[PBE+D3(BJ)] B1 RbF, (001) face, slab thickness = 11.5 Å: IP = 5.7 eV
[GGA-PBEsol] O3-type NaCrS2 (R-3m), Ni substituting for Cr, 1 in 7: net spin magnetic moment per cell = 17 μ_B, maximum local spin moment = 2.647 μ_B
[LDA] monoclinic ZrO2, Ti_Zr center, 1 out of 8 (remark: doubtful: it includes the strain energy of another functional's geometry): ΔE_sub = 1.6 eV
[GGA-PBE] PbSb2O6 (P-31m): heat of formation = -1.4 eV atom⁻¹
[SevenNet-0+D3(BJ) (machine-learned potential)] Bi2O2BrCl (Imma), Pb substituting for Bi (site 2 of 2), 1 in 8: ΔE_sub = 0.8 eV
[GGA-PBE] ZrVTeS7 (No. 1): calculated bandgap energy = 0.0 eV
[GGA-PBE] SrZrAg2Ga2 intermetallic (No. 44), (100) face, slab thickness = 8.6 Å: nearest-neighbor distance averaged over all atoms = 2.739 angstrom, distance between the top and bottom atomic planes of the slab = 6.806 angstrom, closest atom–atom distance = 2.581 angstrom
[PBE+D4] ordered Cd0.25Hg0.5Zn0.25S (No. 8), (010) face, slab thickness = 6.2 Å: electron affinity (EA) = 4.4 eV
[HSE06@PBE] Ga3Al2As2Sb3 (Cm): calculated max. energy gap near EF = 0.958 eV, calculated energy gap between occupied and unoccupied states = 0.958 eV
[PBE+D3(BJ)] HfSnS2Se2 (No. 156), neutral Sn_S center (next to 3 Sn), cell size N_atoms = 24: average outward breathing displacement of the defect's nearest neighbours = 0.045 angstrom, largest host-atom relaxation distance = 0.122 angstrom
[HSE06] 3R-WS2 (R3m), sheet, 2 layers (remark: doubtful): IP = 5.6 eV [expt.: WS2 (R3m): ionisation energy = 5.74 eV (film, 1 layer)]
[r2SCAN+D3(BJ)] TeSe (No. 5): Debye temperature from elastic constants = 160.2 K
[PW91] L12 CuNi3 (remark: doubtful: it includes the strain energy of another functional's geometry): ΔE_mix vs. Fm-3m Cu and Fm-3m Ni = 35.56 meV atom⁻¹
[optB88-vdW] In2AsP (P-4m2) (remark: doubtful): VRH shear modulus G = 21.27 GPa, modulus of elasticity (Hill average) = 56.29 GPa, Poisson's ratio (Voigt–Reuss–Hill average) = 0.323, longitudinal sound speed in the polycrystalline material = 4.071 km/s, shear sound speed (polycrystalline) = 2.080 km/s, Debye temperature from elastic constants = 227.6 K
[GGA-PBE] tantalum niobium oxide TaNbO5 (No. 25): cell length a = 3.859 angstrom, lattice constant b = 7.453 angstrom, unit cell dimension c = 6.221 angstrom
[PBE+D3] GeO2 (No. 141), (001) face, slab thickness = 6.8 Å: surface energy per unit area = 2.0 J/m²